Calculated properties

Task: estimate the r²SCAN+rVV10 result for rhombohedral Y2CoRu3 (R-3m).
Answer: highest magnetic moment on any atom 1.57 Bohr magnetons, μ_0M_s 0.10 T, unsigned degree of spin polarisation at E_F 29 % and ferromagnetic stabilization energy relative to the lowest competing magnetic order 28 meV per magnetic atom

Q: What does r2SCAN give for trigonal LaSnSbO6 (P312)?
A: The formation energy from the elements is -2.35 eV atom⁻¹.

Q: What does the study of adsorption in HSE06+D4 (starting from r²SCAN's structures) give for a (10-11)-oriented surface of C40 TaSi2 (P6422)?
A: The HSE06-D4 E_ad of H is -0.272 eV.

Q: What does r²SCAN+U, scaled to measurement give for olivine-type Ca2SiSe4 (remark: relaxed in a higher quartet, so perhaps too high)?
A: The Mn²⁺ emission energy (r2SCAN+U) is 1.68 eV.

Q: What does r²SCAN+rVV10 give for monoclinic Sc5AsTe5 (C2/m)?
A: The G-modulus is 41 GPa and the modulus of elasticity in tension is 100 GPa.

Q: What does r²SCANh give for Zn8Al15RhO32 (R-3m)?
A: The calculated bandgap energy is 4.49 eV.

Q: What does a hydrogen-like model (on r²SCAN+rVV10's band mass) give for a Ge-on-In substitution (Ge(In)) in rhombohedral CdIn4As4S (R3m) (remark: a hydrogen-like estimate)?
A: The deepest defect transition level measured from the nearer of the VBM and CBM (HSE06) is 0.00 eV and the germanium donor binding energy below the conduction band edge with the HSE06 hybrid functional is 0.00 eV.

Q: What does r2SCAN give for Co2GaSn (Fm-3m)?
A: The G-modulus is 56 GPa and the modulus of elasticity in tension is 151 GPa.

Task: estimate the r²SCANh result for tetragonal RuCd8Ge7P16 (I-4).
Answer: magnetic moment 0.00 μ_B/atom

Q: What does r2SCAN give for cubic Ta13W3 (Pm-3m)?
A: The G-modulus is 67 GPa and the modulus of elasticity in tension is 184 GPa.

Task: estimate the r2SCAN result for La5RuTe4 (C2/m).
Answer: density 6.52 g/cc, decomposition energy (negative if stable) 17 meV atom⁻¹, cohesive energy 5.03 eV atom⁻¹ and DOS at the Fermi level 0.79 per eV per atom

Q: What does HSE06 give for monoclinic Ir8As23Se (Pm)?
A: The calculated bandgap energy is 0.75 eV.

Q: What does r2SCAN give for Rb3(CO3)F (R-3c)?
A: The crystal elongation from the Wulff construction is 1, the flatness of the minimum-surface-energy crystal shape is 1.11, the fraction of the Wulff shape covered by the predominant {hkl} family is 51 %, the mean surface energy of the equilibrium morphology is 0.25 J/m^2, the nanoparticle formation energy (size 5 nm) is -2.085 eV atom⁻¹ and the Wulff shape sphericity Ψ is 0.90.

Q: What does r2SCAN give for Nb4NiB (P4/mcc)?
A: The magnetic moment is 0.00 μ_B/atom.

Task: estimate the r²SCAN+rVV10 result for orthorhombic RbGe3As3 (Pnma).
Answer: crystal elongation from the Wulff construction 1.019, flatness of the minimum-surface-energy crystal shape 1.68, fraction of the Wulff shape covered by the predominant {hkl} family 29 %, mean surface energy of the equilibrium morphology 0.53 J/m^2, nanoparticle formation energy (size 5 nm) -0.141 eV atom⁻¹ and Wulff shape sphericity Ψ 0.89

Task: estimate the r²SCAN+rVV10 result for monoclinic Ag2ZnSiSe4 (Pc).
Answer: formation energy from the elements -0.45 eV atom⁻¹

Q: What does r2SCAN give for a (001)-oriented surface of orthorhombic BaCu3O4 (Cmmm)?
A: The meta-GGA (r2SCAN) adsorption energy for *H is -0.44 eV.

Q: What does HSE06+TS (on r²SCAN+rVV10's structures) give for tetradymite-type Sb2Te2Se (R-3m) (scheme: MBD-FI, parts: layers)?
A: The interlayer binding energy at the HSE06+TS level is 16.5 meV Å⁻².

Task: estimate the the study of doping limits (r²SCAN, against HSE06's band edges) result for tetragonal HgCdTe2 (I-42d).
Answer: n-type Fermi-level limit below E_C -0.44 eV and VBM-referenced Fermi energy at the hole-doping limit -0.25 eV

Task: estimate the r2SCAN result for cubic PtAsP (P213).
Answer: formation energy from the elements -0.68 eV atom⁻¹

Task: estimate the r2SCAN result for tetragonal GdMg2Sn (I4/mmm).
Answer: density 5.26 g/cc, decomposition energy (negative if stable) 197 meV atom⁻¹, cohesive energy 2.96 eV atom⁻¹ and DOS at the Fermi level 0.51 per eV per atom

Task: estimate the r2SCAN result for a (111)-oriented surface of orthorhombic WMoB (Fmmm).
Answer: workfunction 4.19 eV

Q: What does r²SCAN, against HSE06's band edges give for a H interstitial defect (H(i)) in cubic In3GaO6 (Ia-3)?
A: The formation energy of interstitial H⁺ with the Fermi level at the valence band maximum (H2 gas reference) is -1.76 eV.

Q: What does r2SCAN give for a (010)-oriented surface of orthorhombic SrTa2O6 (Pnma)?
A: The specific surface energy is 1.06 J/m^2.

Q: What does r2SCAN give for kusachiite (Bi2CuO4)?
A: The crystal elongation from the Wulff construction is 1, the flatness of the minimum-surface-energy crystal shape is 1.37, the mean surface energy of the equilibrium morphology is 0.601 J/m^2 and the nanoparticle formation energy (size 5 nm) is -1.087 eV atom⁻¹.

Task: estimate the r2SCAN result for tetragonal SrCu2O2 (I41/amd).
Answer: formation energy from the elements -1.52 eV atom⁻¹

Task: estimate the r2SCAN result for cubic Lu2Ni21B6 (Fm-3m).
Answer: highest magnetic moment on any atom 0.43 Bohr magnetons, μ_0M_s 0.04 T, unsigned degree of spin polarisation at E_F 13 % and ferromagnetic stabilization energy relative to the lowest competing magnetic order 6 meV per magnetic atom

Q: What does r2SCAN give for tetragonal Gd2Si (I4/mcm)?
A: The bulk modulus K is 65 GPa.

Q: What does r2SCAN give for the (110) surface of CdZnSe2 (I-42d)?
A: The VBM depth below vacuum is 5.97 eV.

Q: What does r²SCAN+rVV10 give for double perovskite NaCa2IO6?
A: The calculated bandgap energy is 3.82 eV.

Q: What does r²SCAN+U+rVV10 give for trigonal Cs3Fe2Cl9 (P-3m1)?
A: The average volume per atom is 27.5 Å³ per atom.
In experiments on Cs3Fe2Cl9 (P63/mmc), the volume is 28.79 Å³/atom (diffraction).

Task: estimate the r²SCAN+rVV10 result for tetragonal BiSc2O2 (I4/mmm).
Answer: density 6.50 g/cc, decomposition energy (negative if stable) 13 meV atom⁻¹, cohesive energy 6.16 eV atom⁻¹ and DOS at the Fermi level 0.11 per eV per atom